According to HSE06, CsBaInThTe5 in Cmc21 has a calculated band gap of 1.55 eV.

According to r2SCAN+U+rVV10, MnClF in Pmn21 has a calculated band gap of 3.97 eV.

According to HSE06, bismuth tellurochloride (BiTeCl) in P63mc has a calculated band gap of 1.81 eV. When it is measured, the band gap is 0.7 eV (polar hexagonal layered, optical spectroscopy).

According to r²SCAN, La5Sn3C in P63/mcm has a calculated band gap of 0.00 eV.

At the r²SCAN level, Rb2CdPdF6 in Fm-3m shows a calculated band gap of 1.62 eV.

According to HSE06, bismuth oxysulfide (Bi2O2S) in P-3m1 has a calculated band gap of 2.38 eV.

At the r²SCAN level, Ti3Fe3BeGe2 in P-62m shows a calculated band gap of 0.00 eV.

At the r2SCAN+rVV10 level, LiLuSe2 in R-3m shows a calculated band gap of 1.98 eV.